Calculated properties

monoclinic ordered Cd0.75Hg0.25O (No. 10) by rVV10 → volume 14.0 Å³/atom
C4SiGe5 (Cm) by PET-OMat-S (machine-learned potential) → volume 13.8 Å³/atom
layered perovskite dirubidium manganese tetrafluoride by r2SCAN → volume 17.6 Å³/atom
trigonal RbLiHgF6 (No. 149) by HISS → volume 17.5 Å³/atom
2H-NbSe2 (P63/mmc), +1.5% biaxial strain in the (0001) plane by HSE06+D3(BJ) → volume 21.0 Å³/atom; vs lab value: unstrained NbSe2 (P63/mmc): volume 21.44 Å³/atom (diffraction)
TaNbV3 (Cm), at 12 GPa by SevenNet-0 (machine-learned potential) → volume 14.7 Å³/atom
cubic ScZnIn (No. 216) by HSE12s → volume 21.7 Å³/atom
orthorhombic calcium dioxide (CaO2) (No. 71), ε_biax = -2.25% in the (100) plane by PBEsol → volume 12.3 Å³/atom
tetragonal SrLaPd2 (No. 123) by r²SCAN+SOC → volume 25.4 Å³/atom
CdZn2Se3 (Imm2), at 4 GPa by LDA → volume 22.2 Å³/atom
orthorhombic Ca2PdNiZn (No. 44) by r²SCAN+rVV10 → volume 19.8 Å³/atom
rhombohedral ZnAlBiTe (No. 160) by PBEsol → volume 30.0 Å³/atom